DFT results

Formula, Symmetry, Case, Theory, Remark, Result, experiment
IrNi₃Cu₄, No. 35, -, DFT-r2SCAN, -, theoretical density 11.18 g/cc; average distance from each atom to its closest neighbor 2.497 Å; length of lattice vector a 5.087 Å; unit-cell parameter b 7.124 Å; c 5.100 Å; average distance from the Ir site to its 12 nearest neighbors 2.546 Å, -
W6InSn, Pm-3, -, DFT-PBEsol, -, formation energy per atom 0.35 eV/atom, -
C₂Cl₆Se, No. 11, at 3 GPa, rev-vdW-DF2, -, calculated lowest direct bandgap 1.360 eV, -
Be₈CoIrAl₂, No. 115, +1% uniaxial strain parallel to [100], PET-OMAD-S (machine-learned potential), -, strain energy Es 0.911 meV/atom; σ_uniaxial (tensile > 0) 3.123 GPa, -
YGeNO2, I212121, -, DFT-PBEsol, -, average electron effective mass 0.39 m_0, -
C₆H₁₄N₂, No. 14, +2.25% (001) biaxial strain, r2SCAN+D3(BJ), -, average electron effective mass 1.38 m_0, -
chalcopyrite silver aluminium diselenide, No. 122, -, DFT-HSE06, -, calculated lowest direct bandgap 2.259 eV; harmonic mean of the directional hole effective masses 0.470 m_0, band gap 2.5 eV
MgBi₂O₄, No. 12, -, r2SCAN+rVV10, -, formation energy per atom -1.65 eV/atom, -
WPt5, Amm2, -, PET-OMat-S (machine-learned potential), without LO-TO splitting, highest Γ-point phonon frequency 173 cm-1, -
Co₂Cu₃NiAl₆, No. 6, +4.5% uniaxial strain parallel to [001], DFT-r2SCAN, -, maximum first-shell Co–neighbour separation r_max 2.543 Å; average Poisson strain -0.916 %, -
ordered HgGeSe₀.₅S₀.₅, No. 11, -, DFT-PBEsol, -, total energy with respect to the Pmm2-ordered phase -3.789 meV/atom, -
RbSeO₂F, No. 11, +1.6% (001) biaxial strain, HSE03, -, calculated energy gap 4.95 eV, -